Computed values

r²SCAN run on SrCu3O4 [No. 123] (remark: doubtful) finished: spin polarization around the Fermi energy = 17.27 %
r²SCAN run on Hf2ZrSiO8 [Cmm2] finished: volume per atom = 11.3 A^3/atom
TM run on MgCuO2 [No. 67] (remark: doubtful: it includes the strain energy of another functional's geometry) finished: formation energy per atom = -1.71 eV/atom
r²SCAN run on Fe2MnNi5 [No. 47] finished: net spin moment = 1.64 μB/atom
PET-OMAD-S (machine-learned potential) run on NbPtPb [No. 189] (remark: without LO-TO splitting) finished: maximum zone-center phonon frequency (no LO-TO splitting) = 164 cm⁻¹
HSEsol run on rhombohedral CrCl3 [No. 148] finished: largest on-site spin moment = 2.965 μ_B; vs observed: ordered moment 2.86 μB (single crystal, for Cr, 5.5 K, single-crystal neutron diffraction)
PBEsol+DMFT run on TmMn2Ge2 [No. 139], (110) biaxial strain, ε∥ = +3%, ε⊥ = 0 (remark: 4f levels left out) finished: computed bandgap = 0.00 eV
r²SCAN run on La2Ni3MnGe4 [P-4m2] (remark: doubtful) finished: spin polarization around the Fermi energy = 1.14 %
HSE06 run on LiGeP [No. 160] finished: computed bandgap = 0.81 eV
HSE06 run on Mg6Te5Se [No. 12] finished: volume per atom = 25.0 A^3/atom
MGGAC run on Zr3SiN [No. 63] finished: electronic density of states near the Fermi level (within about 0.2 eV) = 0.429 states/eV per atom
r²SCAN+rVV10 run on Sr4Ni3P [No. 25] finished: formation energy per atom = -0.32 eV/atom
HSE06 run on ScGaB2O6 [No. 148] finished: density = 4.157 g/cm3, mean nearest-neighbour (NN) spacing = 1.511 Å, lattice parameter a = 4.653 Å, lattice constant c = 14.85 Å, ⟨dNN⟩ (Ga site, 6-fold coordination) = 1.994 Å
HSE06 run on SrCaO2 [No. 166], (0001)-plane biaxial strain: +2% finished: computed bandgap = 4.89 eV
SCAN+rVV10 run on hcp Rh finished: volume per atom = 13.5 A^3/atom; vs observed: Rh (Fm-3m): volume 13.75 Å³/atom (diffraction)
HSE06 run on Pb4CdS3Se2 [No. 139], +2.4% [001] uniaxial strain finished: lattice parameter a = 4.260 Å, lattice constant c = 30.35 Å, density = 7.209 g/cm3, mean nearest-neighbour (NN) spacing = 2.748 Å, smallest first-neighbour distance of selenium = 2.690 Å, d_max from Se to its first coordination shell = 3.493 Å
rVV10 run on C6F8O4 [No. 2] finished: volume per atom = 11.9 A^3/atom
HSE06 run on alpha-NbO2, under +2.4% shear between [001] and [110] (remark: without LO-TO splitting) finished: maximum zone-center phonon frequency (no LO-TO splitting) = 835 cm⁻¹
PBEsol run on EuMg5 [No. 65] (remark: not the ground state) finished: spin polarization around the Fermi energy = 53.46 %, largest on-site spin moment = 6.896 μ_B, energy relative to the P6/mmm phase = 8.45 meV atom⁻¹
EV93 run on Sr2MgO2I2 [No. 12], (001) biaxial strain, ε∥ = +2%, ε⊥ = 0 finished: computed bandgap = 3.88 eV
HSE06+D3(BJ) run on C5H5BrClN [No. 29], at a pressure of 0.5 GPa finished: me* = 2.99 m_0
PBEsol run on Cr2NbVO8 [No. 47] finished: computed bandgap = 0.00 eV
LDA run on HfTa4C4P [No. 139] finished: electronic density of states near the Fermi level (within about 0.2 eV) = 0.340 states/eV per atom
HSE12s run on Pd4FeNi4 [No. 139] finished: electronic density of states near the Fermi level (within about 0.2 eV) = 0.254 states/eV per atom, spin polarization around the Fermi energy = -20.07 %, largest on-site spin moment = 3.666 μ_B